Computed values

Task: estimate the MACE-MPA-0+D3(BJ) (machine-learned potential) result for MgZn3O4 (Pm-3m).
Answer: mean atomic volume 9.8 A^3/atom

Q: What does GGA-PBEsol give for TiZrBa2O6 (P4/mmm, No. 123)?
A: The mean atomic volume is 13.5 A^3/atom.

Task: estimate the PET-OMAD-S (machine-learned potential) result for WGeSi (C2/m, No. 12).
Answer: mean atomic volume 14.1 A^3/atom

In experiments on Ca3SiO (Pnma), the volume is 20.98 Å³/atom (diffraction).
Task: estimate the GGA-PBEsol result for Ca3SiO (Pm-3m, No. 221).
Answer: mean atomic volume 20.3 A^3/atom

Q: What does PBE+D3(BJ) give for GaIn2PSb2 (Imm2, No. 44)?
A: The mean atomic volume is 29.7 A^3/atom.

Task: estimate the MACE-MPA-0 (machine-learned potential) result for YLa3O6 (R-3, No. 148).
Answer: mean atomic volume 17.8 A^3/atom

Task: estimate the PET-MAD-S 1.6 (machine-learned potential) result for BAlAsBi (R3m, No. 160).
Answer: mean atomic volume 22.0 A^3/atom

When AuTa3 (Pm-3n) is measured, the volume is 17.78 Å³/atom (diffraction).
Task: estimate the AM05 result for A15 AuTa3 (Pm-3n, No. 223).
Answer: mean atomic volume 17.3 A^3/atom

Task: estimate the rev-vdW-DF2 result for NbTaCr2Se8 (Pm, No. 6).
Answer: mean atomic volume 21.5 A^3/atom

Q: What does PET-OMAD-S (machine-learned potential) give for Ru2NbTi (Fm-3m, No. 225)?
A: The mean atomic volume is 14.8 A^3/atom.

Task: estimate the MACE-MPA-0 (machine-learned potential) result for NaLaTi2O6 (sodium lanthanum titanate) (P4/mmm, No. 123).
Answer: mean atomic volume 12.0 A^3/atom

Q: What does PET-OMAD-S (machine-learned potential) give for Mo2W (Fmmm, No. 69)?
A: The mean atomic volume is 15.5 A^3/atom.